MgHgS2 (P3m1) by SevenNet-0 (machine-learned potential) -> elastic constant C44 14.46 GPa, Poisson's ratio (Hill average) 0.357, longitudinal speed of sound in a polycrystal 3.836 km/s, transverse speed of sound in a polycrystal 1.808 km/s, elastic Debye temperature 207.0 K
gadolinium orthoaluminate (GdAlO3) (R-3c) by TASK -> largest spin moment on one atom 6.756 μB; vs experimental value: GdAlO3 (Pnma): ordered moment = 6.1 μB (for Gd, below 0.83 of the Néel temperature, neutron diffraction)
HfPdCoSi2 (I-4m2) by DFT-r2SCAN -> density 9.286 g/cm³, mean distance to the nearest neighbour 2.424 Å, lattice constant a 3.777 Å, lattice constant c 10.03 Å, mean distance from the Co site to its 8 nearest neighbours 2.502 Å
Pb5S4Se (I4/mmm) by DFT-PBEsol -> bulk modulus 58 GPa
InGaCdO4 (Imma) by DFT (LDA) -> theoretical band gap 1.12 eV
Au2SnSb (R-3m), +1.5% biaxial strain in the (11-20) plane by DFT-HSE06 -> volume 23.3 Å³/atom
TiGa2Al3 (P-4m2) by DFT-PBEsol (remark: doubtful: the cell is unstable against strain in DFT) -> elastic constant C11 154.4 GPa, elastic constant C12 34.23 GPa, elastic constant C13 66.72 GPa, elastic constant C33 195.8 GPa, elastic constant C44 -25.38 GPa
PtAl5 (I4/mcm) by SG4 -> volume 16.6 Å³/atom
Li2Cu3Ni3 (Fmmm) by PET-OMat-S (machine-learned potential) -> volume 11.2 Å³/atom
SrCaMgP2 (Cmc21) by DFT-PBEsol -> elastic Debye temperature 376.2 K
In2GaAlO6 (P-6m2), +2.4% biaxial strain in the (0001) plane, other dimensions held by PBE0 -> theoretical band gap 3.79 eV
KIn2Br3 (Immm) by DFT-PBEsol -> volume 34.6 Å³/atom
HfSi5C6 (R3) by DFT-PBEsol -> static dielectric constant 14.3
Ag3AuSe2 (R32) by PET-OMat-S (machine-learned potential) -> formation energy -0.07 eV/atom; vs experimental value: Ag3AuSe2 (I4132): formation enthalpy = -77.17 kJ/mol, or -0.1333 eV/atom (powder, 298.15 K, EMF of solid-state galvanic cells)
Sn6S3SeTe2 (C2/m) by DFT-r2SCAN -> formation energy -0.34 eV/atom
MoPt2 (Immm), -1.5% uniaxial strain along [100], other dimensions held by MEAM (force field) (remark: without LO-TO splitting) -> highest zone-center phonon frequency 212 cm-1